Simulation summary

compound & space group & case & functional & remark & result & expt. \\
\hline
InAuO & P4/mmm & - & DFT-PBEsol & doubtful: the cell is unstable against strain in DFT & C11 95.28 GPa; C12 116.3 GPa; C13 89.85 GPa; C33 107.7 GPa; C44 -5.60 GPa & - \\
HfVS4 & - & sheet, +2% biaxial strain in its plane & SevenNet-0 (machine-learned potential) & - & energy relative to the unstrained structure 5.025 meV/atom; average in-plane stress (tensile positive) 1.121 N/m & - \\
Ga3NAs2 & I-4m2 & - & DFT-r2SCAN & - & volume 18 A^3/atom & - \\
PdIrCo4Pt2 & P2/m & - & DFT-PBEsol & - & formation enthalpy 0.0 eV/atom & - \\
MgZn6O7 & Imm2 & - & rigid-ion Morse (force field) & without LO-TO splitting & maximum zone-center phonon frequency (no LO-TO splitting) 679 cm-1 & - \\
FeCl2 & C2/m & keeping the MnCl2 lattice & rSCAN & - & largest on-site spin moment 3.605 μB & unstrained FeCl2 (hexagonal, R-3m): ordered moment 4.4 μB (for Fe, neutron diffraction) \\
LaGa3 & Pm-3m & - & DFT-r2SCAN & without LO-TO splitting & maximum zone-center phonon frequency (no LO-TO splitting) 166 cm-1 & - \\
t-HfO2 & - & P = 12 GPa & DFT (LDA) & - & direction-averaged optical dielectric constant 5.122 & HfO2 (phase not stated) at ambient pressure: electronic permittivity 4 (from refractive index squared) \\
TaSiC2 & P63mc & - & DFT-PBE & - & volume 13 A^3/atom & - \\
ordered AlSb0.25As0.75 & P-43m & (001) in-plane biaxial strain of +1.5% & GFN1-xTB (tight binding) & - & energy relative to the unstrained structure 2.120 meV/atom; mean in-plane stress σ∥ (positive = tensile) 0.967 GPa & - \\
ordered In0.5Ga0.5Se & R3m & - & rVV10 & - & Hill-averaged shear modulus GH 15.99 GPa; E_VRH 40.61 GPa; C11 69.95 GPa; C12 21.40 GPa; C13 14.28 GPa; C33 38.30 GPa & - \\
LiInBr4 & Cmmm & - & PBE+D3(BJ) & - & ρ_calc 4.452 g cm⁻³; ⟨dNN⟩ 2.665 angstrom; a 8.661 angstrom; lattice constant b 9.470 angstrom; cell length c 4.015 angstrom; ⟨dNN⟩ (In site, 6-fold coordination) 2.711 angstrom & - \\
ordered Ta0.5Nb0.5SbO5 & Pm & (001) in-plane biaxial strain of -1.2% & DFT-PBEsol & - & a 6.670 angstrom; lattice constant b 3.778 angstrom; cell length c 7.771 angstrom; ρ_calc 5.969 g cm⁻³; ⟨dNN⟩ 1.924 angstrom; shortest center-to-vertex distance in the Nb coordination polyhedron 1.855 angstrom & - \\
TiRuO4 & P21/c & +3.38% shear strain between [001] and [010] & MACE-MPA-0 (machine-learned potential) & - & energy relative to the unstrained structure 3.542 meV/atom; σ_shear 3.325 GPa & - \\
TiO2-II & Pbcn & (010) in-plane biaxial strain of +1% & DFT-PBE & - & volume 11 A^3/atom & unstrained TiO2 (P42/mnm): volume 10.38 Å³/atom (diffraction) \\
TaAsCl & R3m & P = 1 GPa & PBE+D3(BJ) & - & density of states within about 0.2 eV of the Fermi energy 0.463 states/eV per atom & - \\
ordered Ta0.5Nb0.5N & P3m1 & ε_[11-20] = -2%, uniaxial & DFT-PBEsol & - & density of states within about 0.4 eV of the Fermi energy 0.182 states/eV per atom; energy relative to the unstrained structure 7.482 meV/atom; σ (uniaxial, tension positive) -11.30 GPa & - \\
Si & - & - & DFT (LDA) & - & energy relative to the β-Sn phase -203.2 meV/atom & - \\
MgCdZn2Te4 & Cm & +2.25% biaxial strain in the (001) plane, other dimensions held & PBE0@PBE & - & calculated bandgap 2.4 eV & - \\
Ag & R-3m & at 8 GPa & WC & - & calculated bandgap 0.0 eV & Ag (phase not stated) at ambient pressure: band gap 0 eV (a metal, no gap) \\
CuPt-ordered GaP0.5As0.5 & - & keeping the Al2PAs lattice & DFT-PBEsol & - & lowest zone-centre optic mode frequency (negative when imaginary) 69.67 cm-1 & - \\
ZrSe2 & I4_1/amd & - & rVV10 & - & B0 45 GPa & - \\
orthorhombic perovskite NaTaO3 & Pnma & ε_[001] = +2%, uniaxial & HSE06@PBE & - & calculated bandgap 4.3 eV & unstrained NaTaO3 (perovskite, Pnma): band gap 4.0 eV (powder, diffuse reflectance) \\
HfTaMoC3 & P-3m1 & P = 15 GPa & DFT-PBEsol & - & density of states within about 0.4 eV of the Fermi energy 0.331 states/eV per atom & - \\